compound; space group; system; method; remark; highest zone-center phonon frequency [cm⁻¹]; experiment
trigonal Au2NaClBr2; P3m1, #156; -; PBE; without LO-TO splitting; 152; -
monoclinic TiTa2W2Cr; C2/m, #12; -; PBEsol; without LO-TO splitting; 413; -
Ga5PAs3Sb; R3m; -; r2SCAN; without LO-TO splitting; 356; -
cubic Zr3Ni3Sb4; I-43d, #220; P = 2.5 GPa; r2SCAN; without LO-TO splitting; 281; -
Hg4MgSeTe4; I-4; -; SevenNet-l3i5 (machine-learned potential); without LO-TO splitting; 230; -
hexagonal WSSe; P-6m2, #187; -2.4% biaxial strain parallel to (0001), zero out-of-plane strain; PBE+D3(BJ); without LO-TO splitting; 441; WSSe (P3m1): highest zone-centre phonon 422 cm⁻¹ (film, 1 layer, 10 K, Raman)
trigonal Cu2GaInO4; P-3m1, #164; -; PBEsol; without LO-TO splitting; 724; -
MnI2; -; sheet; PBEsol+U; without LO-TO splitting; 210; -
rhombohedral GaInO3; R-3, #148; -; PBEsol; without LO-TO splitting; 633; -
rhombohedral In2Al3As5; R3m, #160; -; PET-OMat-S (machine-learned potential); without LO-TO splitting; 360; -
cubic IrAl2; Fm-3m, #225; -; PBEsol; without LO-TO splitting; 324; -
hexagonal Fe2Pb; P63/mmc, #194; -; PET-OMat-S (machine-learned potential); without LO-TO splitting; 205; -